First-principles data

reaction Ni(dmap)* → Ni* + dmap* on Ni/Si-terminated NiSi(111), dmap: 1-dimethylamino-2-propoxide / RPBE//rev-vdW-DF2 / barrier height from the adsorbed reactant to the transition state 1.11 eV
reaction HfCl(OH)3⁺(g) → HfCl(OH)2(g) + OH⁺(g) / ωB97M-V//ωB97X-D3(BJ) (remark: not checked against measurements) / D(0 K) 8.07 eV
fluorinated rutile GeO2(110), with 5.6 terminal F and 5.6 bridging F per nm², etch step *GeF2 + HCl(g) → *GeF2-Cl + H (on 1 O) (HCl splitting its H-Cl bond), at a site with one Ge that starts bonded to O at 1.84, O at 1.84, O at 1.86, O at 1.86, F at 1.92 and F at 1.92 Å, 1.07 nm² cell / rev-vdW-DF2//r2SCAN+rVV10 (remark: not checked against measurements; sensitive to the slab's thickness) / intrinsic activation barrier (referenced to the adsorbed reactants) 2.38 eV / transition-state energy minus the sum of the isolated reactant energies 2.14 eV
dissociative ionization of gaseous NbFCl into NbCl + F⁺ + 2 e⁻ by electron impact / B2GP-PLYP-D3(BJ)//ωB97X-D3(BJ) (remark: not checked against measurements) / Eth (thermochemical, 0 K) 23.89 eV
fluorinated α-Al2O3(0001), with 15.3 F per nm², ligand transfer F* + Al(CH3)3 → CH3* + AlF(CH3)2, which hands CH3 to a top Al atom (originally bonded to 3 O and 3 F), 1.37 nm² cell / HSE06-D3(BJ)//r2SCAN+rVV10 (remark: not checked against measurements; a surface atom is also pulled from its site) / ΔE from separated reactants to adsorbed products, prior to desorption 0.31 eV
gas-phase ion-pair formation e⁻ + ZnEt(OH) → Zn(OH)⁻ + C2H5⁺ + e⁻ / r2SCAN-D4//ωB97X-D3(BJ) (remark: not checked against measurements) / Eth (thermochemical, 0 K) 9.57 eV
diamond-cubic Ge (Fd-3m), O on Ge's site, net spin 0 μB at charge 0 and 1 μB at charge -1 / DD-r2SCAN (remark: it has rearranged away from the named sites; such values missed their lab check) / energy released on relaxing charge state 0 from the equilibrium geometry of charge state -1 to its own 0.08 eV / Huang–Rhys factor in charge state 0, starting from the geometry of charge state -1 7.2 / effective phonon energy ħΩ in charge state 0, along the 0/-1 configuration coordinate 11 meV / energy released on relaxing charge state -1 from the equilibrium geometry of charge state 0 to its own 0.09 eV / Huang–Rhys factor in charge state -1, starting from the geometry of charge state 0 7.9 / effective phonon energy ħΩ in charge state -1, along the 0/-1 configuration coordinate 12 meV
O interstitial in an o-phase Hf0.5Zr0.5O2 MIM capacitor (W(001) electrodes), 2.9 Å inside the electrode from interface 1, 7.5×10¹³ per cm² / LAK (remark: one site in one model; only its sign was checked against measurements) / change in electron barrier height, ΔΦB,n (positive = higher EWF) -0.02 eV
the aqueous oxidation of the Si-As bond of Si(OH)3-AsH2 (a cluster model of arsenic-doped silicon) by H2O2, 3 further explicit waters, etchant at 1 mol/L, multistep oxidation / ωB97M-V/SMD//B3LYP-D4 (remark: this method missed its lab check) / electronic part (gas phase) of the Gibbs activation barrier at 25 °C -26.0 kJ/mol / ΔΔG‡_solv (continuum model, 25 °C) 63.6 kJ/mol / ZPE correction to the activation free energy at 25 °C 4.1 kJ/mol / finite-temperature enthalpy correction to the Gibbs free energy barrier (without ZPVE) at 25 °C -2.4 kJ/mol / entropic component of the activation free energy (−TΔS, 25 °C) 57.3 kJ/mol
zinc-blende SiGe, Zn(i) center, an ordered alloy, net spin 0 μB at charge +2 and 1 μB at charge +1 / HSE (remark: such values missed their lab check) / emission FWHM at 0 K for electron capture in charge state +2 0.04 eV / photoluminescence linewidth at 0 K for recombination of a valence-band hole with the defect in charge state +1 0.04 eV
stepped Ir(211) with one Ir atom at a depth of 4.6 Å replaced by Ru / rev-vdW-DF2 (remark: this method missed its lab check on pure metals) / Ru-for-Ir substitution energy vs. solid ruthenium and iridium -0.17 eV
freestanding (010)-oriented monoclinic Hf0.5Zr0.5O2 (P21/c) thin film with a thickness of 6 cation layers, Hf and Zr in alternate planes, at +3% biaxial strain, bare / r2SCAN+rVV10 (remark: not checked against measurements) / layer-averaged cation Bader charge (cation layer 1, numbered from the side with the higher vacuum level) 2.62 e / layer-averaged cation Bader charge (cation layer 2, numbered from the side with the higher vacuum level) 2.67 e / layer-averaged cation Bader charge (cation layer 3, numbered from the side with the higher vacuum level) 2.67 e / layer-averaged cation Bader charge (cation layer 4, numbered from the side with the higher vacuum level) 2.67 e / layer-averaged cation Bader charge (cation layer 5, numbered from the side with the higher vacuum level) 2.66 e / layer-averaged cation Bader charge (cation layer 6, numbered from the side with the higher vacuum level) 2.63 e
tetragonal zirconium oxide, Er(Zr) center, with the pure elements as reservoirs / r2SCAN with HSE06 band edges (remark: the guest's 4f shell is frozen; not checked against measurements) / formation energy (EF = Eg/2) 0.72 eV / favoured charge state with the Fermi energy at the middle of the band gap -1 e
loss of one H atom from adsorbed SiH2CH3 to the surface, forming SiHCH3* and H*, on Si-terminated CoSi2(111) / rev-vdW-DF2 (remark: this method missed its lab check) / barrier height from the adsorbed reactant to the transition state 0.13 eV
a-HfO2 with 6.7 F/nm², ligand transfer F* + Ga(NMe2)3 → NMe2* + GaF(NMe2)2, which hands NMe2 to a top Hf atom (originally bonded to 5 F and 1 O), 1.19 nm² cell / ωB97M-V//r2SCAN+rVV10 (remark: not checked against measurements; one patch of a glass that a learned potential made; the product has a lower form; the surface is metastable, as it has a lower form) / reaction energy from the separated reactants to the separated products 0.35 eV / ΔE_des of the gaseous product 1.44 eV
aqueous H3PO4 etch reaction that breaks the Al-O bond of [Al(OH)3-OSi(OH)3]⁻ (Al-silicate model cluster), 3 further explicit waters, etchant at 1 mol/L, a path on which the metal first binds the new group / ωB97M-V/SMD//B3LYP-D4 (remark: this method missed its lab check; includes the metal's uptake of water; the metal may hold too few waters; forms with a further bridge, which can be much lower, were left out) / E_elec(PC) rel. to isolated reactants -96.8 kJ/mol
vacancy-compensated Ca-doped Pca2₁ Hf0.5Zr0.5O2, Ca on 6.25% of cation sites and vacancies on 3.12% of O sites, (111) film at -2% biaxial strain, one quasi-random Hf15Zr15Ca2O62 cell / r2SCAN+rVV10 / Z*(Ca), mean 2.56 e / Z*(Hf), mean 5.18 e / Z*(Zr), mean 5.27 e / Z*(O), mean -2.61 e
Au4Al intermetallic (No. 198), r2SCAN structure / LAK / ⟨vF⟩ 5.93 ×10⁵ m/s
Li2PtGa intermetallic (No. 216) / GGA-PBEsol / cell parameter a 5.9886 Å; vs observed: a = 6.069 Å (diffraction)
amorphous oxide with a metal composition of In:Ga:Zn = 2:2:1, Ga atom (bonded to 5 O; 2.91 Å from the defect) at interstitial H (charge -1; as a hydroxyl; nearest metals Ga at 2.4 Å, Zn at 2.6 Å, Zn at 2.6 Å, In at 2.8 Å and Ga at 2.9 Å) / r²SCAN (remark: not checked against measurements; a learned potential made the glass; it may ionize in a larger cell; metals trap two of the electrons, and in HSE06 such forms are almost never as stable as charge +1; without the cell's charged background, about 0.2 eV higher per unit of positive charge; with the core hole its sign may differ) / Ga 1s XPS binding energy shift (initial-state approximation) referenced to the mean of all Ga sites in the defect-free film 0.20 eV / initial-state ΔBE(Ga 1s) vs. the same atom without the defect 0.18 eV
clean (110) surface of molybdenum, MoOF4 adsorbed on a full inhibitor layer of aniline (bound by aniline → C6H6N* + ½ H2; 2.6 per nm²), 1.54 nm² cell / r2SCAN+rVV10 (remark: the adsorbed precursor is ionized, so this holds only at about one per cell) / minimum interatomic distance between F of the adsorbed molecule and H of the inhibitor layer 1.81 Å / precursor Mo height above the top non-hydrogen atom of the undisturbed layer 2.9 Å / net Bader charge on the adsorbed molecule -0.89 e
amorphous form of InGaZnO4, In atom (bonded to 5 O; 3.48 Å from the defect) at interstitial H (charge -1; as H on metal; nearest metals Zn at 1.6 Å, Zn at 1.7 Å, Ga at 2.5 Å, Ga at 2.8 Å and In at 3.5 Å) / LAK on r2SCAN geometries (remark: such values missed their lab check, which had only other elements; a learned potential made the glass; usually not the lowest form at this charge; includes a lasting rearrangement of the glass) / QCC C_Q for In-115 318 MHz
clean (0001) surface of ruthenium, (benzene)(1,3-cyclohexadiene)ruthenium adsorbed on a full inhibitor layer of (dimethylamino)trimethylsilane (bound by SiMe3(NMe2) → SiC5H14N* + ½ H2; 1.9 per nm²), 1.57 nm² cell, gas at 10 Pa / transition-state theory on optB88-vdW//r2SCAN+rVV10 (remark: not checked against measurements; with estimated vibrations) / log10 θeq of the intact molecule at 250 °C, neglecting reactions -7.4
initially bare MgO(100) surface at HBr coverage of 11.4 nm⁻², 1.41 nm² cell / r2SCAN+rVV10 (remark: a rebuilt layer, which a real surface needn't reach; from a provisional projection) / bond-averaged ICOHP before surface treatment for the retained back bonds to magnesium of a raised surface oxygen atom binding 1 added H -1.41 eV / post-modification average ICOHP of the intact back-bonds to Mg from a raised surface O coordinated to 1 added H -1.33 eV
a 6-atom Cu cluster on bare RuAl(110), lowest heaped or upright form / GGA-PBEsol / minimum Cu-Cu interatomic distance in the cluster 2.35 Å / shortest distance to a surface Al atom 2.40 Å / Bader net charge on the supported cluster (positive = electron-deficient) -0.92 e / net spin magnetization of the cluster by Hirshfeld partitioning 0.0 μ_B / cluster/support interaction energy with the isolated cluster kept at its adsorbed geometry (positive for attraction) 10.69 eV
double-layer MoSSe with AbA BcB stacking order and Se-terminated outer surfaces (planes Se, Mo, S, S, Mo, Se), sites lettered from the bottom, anions in capitals, in an applied vertical field D/ε0, positive upward, atoms held fixed, steps are vacuum above minus below, without the applied field's own drop / LDA (remark: not checked against measurements) / electrostatic potential jump at a displacement field of -2 V/nm -2267.8 mV / electrostatic potential jump at a displacement field of -1 V/nm -1184.4 mV / electrostatic potential jump at a displacement field of -0.4 V/nm -534.5 mV / electrostatic potential jump at a displacement field of 0 V/nm -101.1 mV / electrostatic potential jump at a displacement field of 0.4 V/nm 332.3 mV / electrostatic potential jump at a displacement field of 1 V/nm 982.1 mV
the product complex of the gas-phase ligand exchange MoF6 + Al(N(CH3)2)3 → Mo(N(CH3)2)F5 + Al(N(CH3)2)2F, singlet / PW6B95-D3(BJ)//ωB97X-D3(BJ) (ωB97X-V for some structures) (remark: not checked against measurements) / enthalpy at 298 K with respect to the infinitely separated reactants -210.9 kJ/mol
one Al atom replacing one Si atom 4.5 Å under the Si-terminated (011) face of IrSi, axes b < a < c / rev-vdW-DF2 (remark: this method missed its lab check on pure metals) / Al-for-Si substitution energy vs. solid aluminum and silicon 0.23 eV
an isolated pair of neutral Be and Ru atoms, lowest electronic state found, positive if the Ru end is positive / scalar-relativistic r2SCAN / dipole moment at R = 0.125 Å 1.78 D / dipole moment at R = 0.15 Å 1.80 D / dipole moment at R = 0.2 Å 1.81 D / dipole moment at R = 0.25 Å 1.83 D / dipole moment at R = 0.3 Å 1.85 D / dipole moment at R = 0.35 Å 2.00 D
Mo(NtBu)2(NMe2)2 adsorbed on amorphous SiO2 with 2.1 OSiMe3 and 2.1 OH per nm², coverage 0.69 per nm², intact / r2SCAN+rVV10 (remark: one small patch, and a learned potential made the glass; the surface is metastable, as it has a lower form) / Bader net charge on the adsorbed molecule or its fragments 0.02 e / ΔE_vac on adsorption -0.05 eV
amorphous In-Ga oxide (In:Ga = 1:5), O atom (bonded to 2 In and 1 Ga at 1.79 to 2.13 Å), defect-free, quenched sample 2 / LAK on r2SCAN geometries (remark: such values missed their lab check; a learned potential made the glass) / ¹⁷O quadrupole coupling constant (C_Q) 4.56 MHz
acetic acid adsorbed on bare Si(100), with buckled dimers (p(2×2)), coverage 0.85 per nm², intact / r2SCAN+rVV10 / Bader net charge on the adsorbed molecule or its fragments -1.30 e / ΔE_vac on adsorption 0.02 eV